Simulation summary

At the PET-OMat-S (machine-learned potential) level, Ag3Ti2Hf (space group P4/mmm, #123) shows a bulk modulus of 104 GPa.
In the lab, CuI (F-43m) shows a bulk modulus of 36.6 GPa (powder, high-pressure neutron diffraction). At the PET-OMAD-S (machine-learned potential) level, γ-CuI (space group F-43m) (at 2 GPa) shows a bulk modulus of 58 GPa.